## ordered LiIn0.5Al0.5Se2 [I-42m], neutral aluminum on the lithium site, 40-atom simulation cell
DD-RSH-CAM results
theoretical largest energy gap near the Fermi level: 2.469 eV
theoretical HOMO-LUMO gap: 0.068 eV

## ordered HfS0.75Se1.25 [Pm]
HSE06+D3(BJ) results
theoretical largest energy gap near the Fermi level: 1.242 eV
theoretical HOMO-LUMO gap: 1.242 eV

## rhombohedral KNbO3
DFT-r2SCAN results
theoretical largest energy gap near the Fermi level: 2.741 eV
theoretical HOMO-LUMO gap: 2.741 eV

## BaSr2AlO4F [I4/mcm], germanium-for-aluminum substitution, sublattice concentration 1/4
DFT-HSE06 results
theoretical largest energy gap near the Fermi level: 3.795 eV
theoretical HOMO-LUMO gap: 1.123 eV
M_tot per cell: 1 Bohr magnetons
maximum spin magnetic moment on a single atom: 0.198 Bohr magnetons

## monoclinic In2Ge2O7
DSH results
theoretical largest energy gap near the Fermi level: 5.302 eV
theoretical HOMO-LUMO gap: 5.302 eV
observed: band gap = 4.43 eV

## ordered Mg0.5Cd0.25Zn0.25S [I-42m]
optB86b-vdW results
theoretical largest energy gap near the Fermi level: 2.292 eV
theoretical HOMO-LUMO gap: 2.292 eV

## ordered Mg0.125Cd0.25Zn0.625O [Pm], neutral missing zinc atom (site 2 of 5), 32-atom simulation cell
PBE0 results
theoretical largest energy gap near the Fermi level: 1.361 eV
theoretical HOMO-LUMO gap: 0.780 eV
M_tot per cell: 2 Bohr magnetons
maximum spin magnetic moment on a single atom: 0.469 Bohr magnetons

## hexagonal Gd2O3 [P-3m1], carbon-for-oxygen substitution (6-fold site), sublattice concentration 1/18
DFT-r2SCAN results
theoretical largest energy gap near the Fermi level: 1.417 eV
theoretical HOMO-LUMO gap: 0.000 eV
observed: undoped Gd2O3 (bixbyite, Ia-3): band gap = 5.3 eV

## CsBiSTe [R3m], neutral missing tellurium atom, 28-atom simulation cell
r2SCAN0 results
theoretical largest energy gap near the Fermi level: 2.584 eV
theoretical HOMO-LUMO gap: 2.584 eV

## ordered Cd0.2Zn0.8O [I-4], phosphorus-for-oxygen substitution (next to 1 Cd and 3 Zn), sublattice concentration 1/15
DD-RSH-CAM results
theoretical largest energy gap near the Fermi level: 1.717 eV
theoretical HOMO-LUMO gap: 1.717 eV
M_tot per cell: 1 Bohr magnetons
maximum spin magnetic moment on a single atom: 0.383 Bohr magnetons

## MgScInS4 [Imma], Se substituting for S (next to 1 In, 2 Mg and 1 Sc), 1 in 16
GW (G₀W₀@HSE06) results
theoretical largest energy gap near the Fermi level: 1.987 eV
theoretical HOMO-LUMO gap: 1.987 eV

## AlPSSe3 [P1], iodine-for-sulfur substitution, sublattice concentration 1/8
DFT-HSE06 results
theoretical largest energy gap near the Fermi level: 1.077 eV
theoretical HOMO-LUMO gap: 1.077 eV
M_tot per cell: 1 Bohr magnetons
maximum spin magnetic moment on a single atom: 0.251 Bohr magnetons

## strontium zirconium manganese oxide Sr2ZrMnO6 [Fm-3m]
PBEsol+U results
remark: not the ground state
theoretical largest energy gap near the Fermi level: 1.646 eV
theoretical HOMO-LUMO gap: 1.646 eV

## ordered Cd0.5Zn0.5S0.125Se0.875 [Pm]
DD-r2SCANH results
theoretical largest energy gap near the Fermi level: 2.247 eV
theoretical HOMO-LUMO gap: 2.247 eV

## ScBr2I [C2/m]
HSE06+D3(BJ) results
theoretical largest energy gap near the Fermi level: 3.417 eV
theoretical HOMO-LUMO gap: 3.417 eV

## strontium yttrium oxide SrY2O4 [Cmcm], barium-for-strontium substitution, sublattice concentration 1/4
DFT-r2SCAN results
theoretical largest energy gap near the Fermi level: 3.626 eV
theoretical HOMO-LUMO gap: 3.626 eV
observed: undoped SrY2O4 (Pnma): band gap = 6.1 eV (vacuum-ultraviolet reflectance)